Q: What does SevenNet-l3i5 (machine-learned potential) give for MnNi2O4 (space group Fd-3m) (remark: not the ground state)?
A: The longitudinal wave velocity of the polycrystalline aggregate is 6.203 km/s, the speed of sound (shear waves, polycrystal) is 2.834 km/s and the Debye temperature (elastic) is 435.4 K.

Q: What does r²SCAN give for NiPtSi2 (space group Pmc21) (under uniaxial strain of +3.6% in the [010] direction, other dimensions fixed)?
A: The density of states N(E) averaged over approximately E_F ± 0.2 eV is 0.278 states/eV per atom and the uniaxial stress σ (positive in tension) is 8.784 GPa.

Q: What does r²SCAN give for Cd2SnTe3 (space group I4/mmm)?
A: The density of states N(E) averaged over approximately E_F ± 0.2 eV is 0.233 states/eV per atom.

Task: estimate the PBEsol result for HfNbCl6 (space group Fm-3m).
Answer: density of states N(E) averaged over approximately E_F ± 0.2 eV 0.659 states/eV per atom

Task: estimate the r²SCAN result for AsBGaP (space group P3m1) (-1.6% biaxial strain parallel to (0001)).
Answer: relative change in the (0001) interplanar spacing 0.452 %

Task: estimate the PBEsol result for Cl3CsMn (space group R-3m) (+3% uniaxial strain parallel to [1-100]) (remark: not the ground state).
Answer: conduction-band effective mass 1.46 m_e

Task: estimate the GLLB-SC result for ordered Sn0.25Si0.75O2 (space group C2/m).
Answer: reciprocal of the direction-averaged inverse hole effective mass 1.515 m_e

Task: estimate the PBE result for Eu2HgAl (space group Fm-3m).
Answer: net magnetization 3.47 μB per atom

Task: estimate the PBEsol result for Co2Fe2Mn (space group Fmmm) (+2.25% biaxial strain parallel to (001)).
Answer: net magnetization 2.07 μB per atom

Q: What does HSE06@PBE give for AlF3 (space group Pm-3m) (-1% biaxial strain in the (001) plane)?
A: The theoretical band gap is 10.19 eV.
Experimentally, unstrained AlF3 (R-3c) has a band gap of 11.0 eV (approximate value).

Q: What does GFN1-xTB (tight binding) give for brookite O2Ti?
A: The cell volume per atom is 9.6 A^3/atom.
When it is measured, the volume is 10.72 Å³/atom (diffraction).

Q: What does SevenNet-l3i5 (machine-learned potential) give for O8SnZr3 (space group Pm-3m)?
A: The cell volume per atom is 11.4 A^3/atom.

Q: What does PBEsol give for AlAs2Ga2P (space group Cm) (+1% biaxial strain parallel to (001))?
A: The cell volume per atom is 22.1 A^3/atom.

Q: What does LDA give for Cu2SSe (space group P3m1)?
A: The lattice parameter along the a axis is 3.785 angstrom, the unit cell dimension c is 16.64 angstrom, the calculated density is 5.745 g cm⁻³, the mean NN distance is 2.245 angstrom, the smallest first-neighbour distance of copper is 2.195 angstrom and the longest Cu bond length in the first coordination shell is 2.339 angstrom.

Q: What does LDA give for ordered Hf0.6Zr0.4N (space group R-3m)?
A: The density of states N(E) averaged over approximately E_F ± 0.2 eV is 0.322 states/eV per atom.

Task: estimate the SevenNet-l3i5 (machine-learned potential) result for corundum-type In2O3 (space group R-3c).
Answer: cell volume per atom 13.3 A^3/atom
Experiment gives it a volume of 12.61 Å³/atom (diffraction).

Task: estimate the HSE06@PBE result for HfSe8Sn2Zr (space group C2) (-3% biaxial strain parallel to (010), zero out-of-plane strain) (remark: doubtful: the step to a band edge, which was taken from another method's bands, may not hold here).
Answer: theoretical band gap 1.59 eV

Task: estimate the RPBE result for Cd5SSe5Zn (space group Pm) (+2.4% uniaxial strain parallel to [010]).
Answer: strain energy 2.101 meV per atom and uniaxial stress σ (positive in tension) 0.958 GPa

Task: estimate the HSE06@PBE result for HfO2 (space group P42/nmc) (+2.25% biaxial strain in the (001) plane, other dimensions held).
Answer: theoretical band gap 6.25 eV
As measured, unstrained HfO2 (phase not stated) has a band gap of 5.5 eV (bulk).

Task: estimate the r2SCAN+D3(BJ) result for Sn3S2Se4 (space group P-3m1).
Answer: reciprocal of the direction-averaged inverse hole effective mass 0.533 m_e

Q: What does PET-OMat-S (machine-learned potential) give for TaNbP2 (space group Pmm2)?
A: The cell volume per atom is 16.1 A^3/atom.

Q: What does HSE06@PBE give for Ca2O6SbTa (space group I4/m)?
A: The theoretical E_g^dir is 2.820 eV.

Q: What does HSE06@PBE give for ordered Hf0.5Zr0.5O2 (space group Pban)?
A: The theoretical E_g^dir is 6.318 eV.

Task: estimate the PBE result for Al9Ta2Ti (space group Fmmm) (+0.5% biaxial strain parallel to (001)).
Answer: density of states N(E) averaged over approximately E_F ± 0.4 eV 0.266 states/eV per atom

Q: What does AM05 give for GeS (space group P-6m2)?
A: The cell volume per atom is 19.5 A^3/atom.
When GeS (Pnma) is measured, the volume is 20.48 Å³/atom (diffraction).

Q: What does PBEsol give for Ga4Mo3Ti3 (space group Amm2)?
A: The lattice parameter along the a axis is 3.380 angstrom, the b lattice parameter is 9.492 angstrom, the unit cell dimension c is 9.478 angstrom, the calculated density is 7.758 g cm⁻³ and the mean NN distance is 2.513 angstrom.

Task: estimate the rigid-ion Morse (force field) result for ordered Mg0.4Zn0.6O (space group Cm) (-0.5% biaxial strain parallel to (001)).
Answer: strain energy 0.203 meV per atom and average in-plane normal stress (+ tensile, − compressive) -0.562 GPa

Task: estimate the PBEsol result for Ag3Ni3Sn2 (space group P-6m2).
Answer: formation enthalpy 0.02 eV atom⁻¹

Q: What does PET-OMat-S (machine-learned potential) give for FeCoO2 (space group P3m1) (remark: doubtful: it relaxed to a cell whose proportions differ from the given one's by over 8%)?
A: The cell volume per atom is 10.2 A^3/atom.

Task: estimate the r²SCAN result for SnGeSeTe (space group R3m) (+3.38% shear strain between [0001] and [1-100]).
Answer: conduction-band effective mass 0.16 m_e

Task: estimate the PBE result for Co3Ge2SiTi3 (space group P-62c).
Answer: formation enthalpy -0.65 eV atom⁻¹

Q: What does r²SCAN give for cubic perovskite O3SrTi (+1% biaxial strain parallel to (001))?
A: The theoretical band gap is 2.27 eV.
Experiment gives unstrained O3SrTi (Pm-3m) a band gap of 3.2 eV (powder, photoelectrochemical photocurrent spectrum).